Simulation summary

With PET-MAD-S 1.6 (machine-learned potential), we obtain for rock salt yttrium monosulfide a volume per atom of 21 Å3/atom. In experiments on YS (Fm-3m), the volume is 20.65 Å³/atom (diffraction).